First-principles data

dilithium telluride (Li2Te), (111) film, approximately 11 Å thick / DFT (PBE) / E_vac − E_VBM 4.6 eV
zircon-type BNbO4, (110) surface, film thickness 8.9 Å / DFT (PBEsol) / E_vac − E_VBM 7.9 eV
GeSi3 [No. 63], (001) surface, 3.9-Å-thick slab passivated with hydrogen / DFT (PBE) / E_vac − E_VBM 5.1 eV
2H beta-gallium monoselenide, sheet, 3L / r2SCAN+D4 / E_vac − E_VBM 5.6 eV [measured: GaSe (phase not stated): ionisation energy 5.4 eV]
epsilon-indium(II) selenide, sheet, 2L / DFT-LDA / E_vac − E_VBM 5.9 eV
K5Ba2Sb3 [No. 139], (100) surface, film thickness 11.6 Å / DFT (PBEsol) / E_vac − E_VBM 2.5 eV
w-BN [P63mc], (11-20) surface, 11.5 Å film / r2SCAN meta-GGA / E_vac − E_VBM 6.9 eV
InGaAsSb [No. 156], (11-20) surface, film thickness 8.6 Å / AM05 / E_vac − E_VBM 4.7 eV
diantimony triselenide (Sb2Se3) [No. 62], sheet, 2L / PBE+D3(BJ) / E_vac − E_VBM 5.0 eV [measured: Sb2Se3 (orthorhombic, Pbnm setting, Pnma): ionisation energy 5.13 eV ((100) face, XPS valence band edge and secondary electron cut-off)]
15R-zinc monosulfide, (11-20) surface, film thickness 3.8 Å / DFT (PBE) / E_vac − E_VBM 6.2 eV [measured: ZnS (phase not stated): ionisation energy 7.5 eV (photothreshold)]
HfO2 [P42/nmc], (100) surface, 10.8 Å film / r2SCAN meta-GGA / E_vac − E_VBM 6.2 eV
3C-carborundum [No. 216], (110) surface, 7.7-Å-thick slab passivated with hydrogen / DFT (PBE) / E_vac − E_VBM 5.1 eV
Pb3SnO4 [Pm], sheet, 1 layer / DFT-LDA (remark: doubtful) / E_vac − E_VBM 5.3 eV
rock-salt AgCl [Fm-3m], (001) surface, 21.8 Å film / r2SCAN meta-GGA / E_vac − E_VBM 5.6 eV [measured: AgCl (Fm-3m): ionisation energy 6 eV (photoemission threshold)]
Ba3ZnP2S [No. 123], (110) surface, film thickness 9.9 Å / HSE06@PBE / E_vac − E_VBM 3.8 eV
Sb2SeTe2 [R3m], sheet, 2 layers / DFT-LDA (remark: doubtful) / E_vac − E_VBM 5.4 eV
CrSiTe3, Ag substituting for Cr in a sheet, 1 in 6 / HSEsol / E_vac − E_VBM 5.3 eV
Pb3Br4Cl2, sheet / DFT (PBE) / E_vac − E_VBM 7.1 eV
alpha-quartz-type beryllium difluoride, (0001) surface, film thickness 10.6 Å / r2SCAN meta-GGA / E_vac − E_VBM 10.2 eV
Hg2ZnTe3 [Imm2], (010) surface, 13.8 Å film / rSCAN / E_vac − E_VBM 5.2 eV
Ba2LaSbO6 [No. 12], (010) surface, film thickness 9.1 Å / PBE0@PBE / E_vac − E_VBM 6.7 eV
SnPbSTe [No. 160], (11-20) surface, film thickness 4.4 Å / DFT-LDA / E_vac − E_VBM 4.9 eV
HfSi2C3 [No. 36], (110) surface, film thickness 9.9 Å / HSEsol / E_vac − E_VBM 4.1 eV
ZnAl2P2I2 [Fmm2], sheet, 2 layers / HSE06 hybrid DFT (remark: doubtful: the k-points may have missed a band edge, or a crossing of bands) / E_vac − E_VBM 5.5 eV
indium mononitride (InN), (11-20) surface, film thickness 7.1 Å / vdW-DF-cx / E_vac − E_VBM 5.3 eV
cassiterite (tin(IV) oxide), (001) surface, film thickness 8.0 Å / vdW-DF-cx / E_vac − E_VBM 6.6 eV [measured: SnO2 (P42/mnm): ionisation energy 8.6 eV]
SnPb2S3 [Immm], (001) surface, 12.4 Å film / HSEsol / E_vac − E_VBM 4.3 eV
WMoS4 [No. 6], sheet, 2L / PBE+D3(BJ) (remark: doubtful) / E_vac − E_VBM 5.4 eV
GeSiO4 [I41md], (110) surface, 8.6 Å film / DFT (PBEsol) / E_vac − E_VBM 8.4 eV
zinc silicon nitride (ZnSiN2) [No. 156], (11-20) surface, film thickness 7.7 Å / DFT (PBE) / E_vac − E_VBM 5.2 eV
BiNbTe4 [Imma], (110) surface, 5.7 Å film / MS2 / E_vac − E_VBM 4.6 eV
WSi3C4 [No. 156], (11-20) surface, film thickness 6.2 Å / DFT (PBE) / E_vac − E_VBM 4.9 eV